Computed values

rev-vdW-DF2 gives hexagonal Be-Al compound BeAl [P-6m2] a mean density of states in a window of roughly ±0.2 eV centred on EF of 0.392 states/eV per atom and a ⟨vF⟩ of 11.36 10⁵ m/s.
DFT (PBE) gives tetragonal Ca3Cu2O4Cl2 [I4/mmm] (uniaxial strain ∥ [001]: -2.4%) a theoretical energy gap of 0.00 eV. When unstrained Ca3Cu2O4Cl2 (I4/mmm) is measured, the band gap is 1.4 eV (single crystal, 77 K, scanning tunnelling spectroscopy).
DFT (PBE) gives trigonal InGaAl2N4 (indium gallium aluminum nitride) [P3m1] (biaxially strained by -2% in the (0001) plane) a (0001) out-of-plane strain of 0.990 %.
PBEsol+D3(BJ) predicts that trigonal In4SeS3 [P3m1] (remark: doubtful: it includes the strain energy of another functional's geometry) has a ΔEf of -0.54 eV per atom.
DFT (PBEsol) gives tetragonal Co-Ni-Cu compound Co2Ni3Cu3 [P4mm] (biaxially strained by +1% in the (110) plane) a DOS spin polarization near EF of -65.28 % and a direction-averaged in-plane stress σip (positive for tension) of 1.766 GPa.
PW91 predicts that monoclinic LaYO3 (lanthanum yttrium oxide) [C2/m] (biaxially strained by -3% in the (001) plane) has a directionally averaged hole effective mass (harmonic mean) of 1.832 m₀.
DFT (PBE) predicts that α-GaF3 (using the AlF3 cell parameters) has a static dielectric constant κ of 6.7.
DFT (LDA) gives cubic SiIn [F-43m] (remark: doubtful) a ΔEf of 0.48 eV per atom.
DFT (PBEsol) gives a sheet of WTeSe (+0.75% biaxial strain in its plane) an elastic strain energy of 1.304 meV/atom and an average in-plane stress (tensile positive) of 0.957 N/m.
PET-OMat-S+D3(BJ) (machine-learned potential) predicts that B20 CoSi has a lowest ω_opt(Γ) (< 0 if imaginary) of 198.6 cm^-1.
hybrid DFT (HSE06) gives In2Ga2Se3Te [P3m1] (-4.5% biaxial strain in the (0001) plane) (remark: doubtful: the step to a band edge, which was taken from another method's bands, may not hold here) a theoretical energy gap of 0.45 eV.
Stillinger-Weber (force field) gives Cd2ZnS2Se [I-4m2] (-0.5% biaxial strain in the (001) plane) a lowest ω_opt(Γ) (< 0 if imaginary) of 87.63 cm^-1.
rigid-ion Morse (force field) gives tetragonal Zn4GeSiO8 [I-4] a cell volume per atom of 11.7 Å³/atom.
DFT (PBE) gives trigonal Hg2SSe [P3m1] (uniaxial strain ∥ [0001]: +1%) a strain averaged over the two transverse directions of -0.295 %.
vdW-DF-C09 gives monoclinic Mg2SSe [Cm] a ΔEf of -1.43 eV per atom.
DFT (PBEsol) gives tetragonal CaSrTi2O6 (calcium strontium titanium oxide) [P4/mmm] a density of 4.561 g/cm3, an avg. NN distance rNN of 2.096 Å, an a-axis lattice constant of 5.480 Å, a cell length c of 3.873 Å and a ⟨dNN⟩ (Ca site, 12-fold coordination) of 2.731 Å.